How well do first-principles methods describe cubic SrMnO3?

### Electronic dielectric constant
| source | value | notes |
|---|---|---|
| HSE | 7.28 | calculated |
| r2SCAN+U and HSE06 | 7.28 | calculated |
| HSE06, on the structure from r2SCAN+U | 7.28 | calculated |
| r2SCAN+U with independent particles and r2SCAN+U's gap | 8.76 | calculated |
| r2SCAN+U shifted to the HSE06 gap | 6.93 | calculated |
| experiment | 7.6 | cubic perovskite, ceramic, 300 K, infrared reflectivity above the phonon frequencies |

### Highest zone-center phonon (calculated without LO-TO splitting)
| source | value | notes |
|---|---|---|
| r2SCAN+U | 500 cm⁻¹ | calculated |
| experiment | 508 cm⁻¹ | polycrystal, 95.8% dense, 80 K, Raman |

### Static dielectric constant
| source | value | notes |
|---|---|---|
| r2SCAN+U, with HSE06's ε∞ | 94.4 | calculated |
| r2SCAN+U and HSE06 | 94.2 | calculated |
| experiment | 110 | 5 K, dielectric measurement at 1 MHz |

### Néel temperature
| source | value | notes |
|---|---|---|
| r2SCAN+U+rVV10 fit to orders, Monte Carlo | 167 K | calculated |
| r2SCAN+U fit to orders, Monte Carlo | 158 K | calculated |
| experiment | 250 K | perovskite, bulk, approximate |
| experiment | 235 K | perovskite |
| experiment | 240 K | cubic perovskite, G-type, approximate |

### Lattice constant a
| source | value | notes |
|---|---|---|
| GGA-PBEsol | 3.773 Å | calculated |
| experiment | 3.806 Å | room-temperature powder XRD |
| experiment | 3.799 Å | polycrystal, 95.8% dense, 170 K, X-ray diffraction |
| experiment | 3.804 Å | cubic perovskite, powder, diffraction |